Simulation summary

PBEsol+D3(BJ) predicts that InGaAsSb (Pmm2) (+3% biaxial strain in the (001) plane) (remark: without LO-TO splitting) has an ω_max(Γ) of 223 cm^-1.
DFT-PBEsol gives ordered Mg₀.₇₅Cd₀.₂₅S (P-43m, no. 215) (under biaxial strain of -4.5% in the (111) plane, other dimensions fixed) an effective mass of electrons of 0.24 m₀.
DFT (LDA) predicts that NaAlSi (P4/nmm, no. 129) (uniaxial [001] strain of +0.75%) has a volume of 19.9 Å³/atom. Measurements on unstrained NaAlSi (P4/nmm) find a volume of 21.03 Å³/atom (diffraction).
PET-OMat-S (machine-learned potential) predicts that CdMnS₂ (Cm, no. 8) (uniaxial [010] strain of -2.4%) has a volume of 23.9 Å³/atom.